[r2SCAN-L] CuY2Mg2 (Ibam, #72): theoretical band gap = 0.0 eV
[HSE06] (010) Al5Co4Si surface (C2/m, #12), d_slab = 4.0 Å: theoretical band gap = 0.0 eV
[HISS] CaMgSb2 (Pmmn) (remark: doubtful: the k-points may have missed a band edge, or a crossing of bands): theoretical band gap = 0.2 eV
[HSE06] (100) AlIn2As2Sb surface (I-4m2, #119), d_slab = 8.6 Å: theoretical band gap = 1.3 eV
[HSE06] barium fluorosilicate (BaSiF6) (Fm-3m, #225): theoretical band gap = 9.0 eV
[PBEsol] RhMoO5 (Pmma): theoretical band gap = 0.0 eV
[HSE06] (10-10) Zn2Sr surface (P63/mmc, #194), d_slab = 15.0 Å: theoretical band gap = 0.0 eV
[vdW-DF3-opt2] Sc2Zn3Ge (Fmmm): theoretical band gap = 0.0 eV
[PBEsol+DMFT] Cu2FeSnS4 (I-42m), (100) surface, 5.4 Å film (remark: not the ground state): theoretical band gap = 0.0 eV [experimental value: bulk Cu2FeSnS4 (tetragonal stannite, I-42m): band gap 1.39 eV (powder, UV-Vis-NIR absorption)]
[HSE06] Na2CdGeO4 (I-4), (100) surface, 7.7 Å film: theoretical band gap = 3.2 eV
[PBEsol] (110) CuNiScMg surface (F-43m, #216), d_slab = 6.6 Å: theoretical band gap = 0.0 eV
[HSE06] TlPbBr3 (Cmcm), (100) surface, 8.7 Å film: theoretical band gap = 3.7 eV
[HSE06] (010) Cd5S3SeTe surface (Imm2, #44), d_slab = 6.4 Å: theoretical band gap = 1.9 eV
[r2SCAN+SOC] (110) ordered Ta0.2Nb0.8Mo surface (P4/mmm, #123), d_slab = 4.5 Å: theoretical band gap = 0.0 eV
[HSE06] (010) NiNbZrP surface (P21/m, #11), d_slab = 7.1 Å: theoretical band gap = 0.0 eV
[HSE06] GaZnAsS (R3m, #160): theoretical band gap = 1.8 eV
[HSE06] Ta2Nb2Mn (I4/mmm): theoretical band gap = 0.0 eV
[HSE06] (100) SnCs2Br4I2 surface (I4/mmm, #139), d_slab = 11.9 Å: theoretical band gap = 2.2 eV [experimental value: SnCs2Br4I2 (alloy, Fm-3m): optical gap 1.63 eV (film, UV-vis-NIR absorption edge)]
[PBEsol] Cu2NiIr (P4mm, #99): theoretical band gap = 0.0 eV
[HSEsol] Ti4Mo (I4/m), (110) surface, 10.1 Å film: theoretical band gap = 0.0 eV
[r2SCAN] (001) HfY2P3 surface (I4/mmm, #139), d_slab = 16.3 Å: theoretical band gap = 0.0 eV
[HSE06] (100) Ga4InAs2Sb3 surface (I-4m2, #119), d_slab = 4.3 Å: theoretical band gap = 1.1 eV
[PBEsol] CaRhGa3 (I4mm), (100) surface, 10.5 Å film: theoretical band gap = 0.0 eV
[HSE06] Ni2CeSi2 (I4/mmm, #139): theoretical band gap = 0.0 eV [experimental value: band gap 0 eV (a metal, no gap)]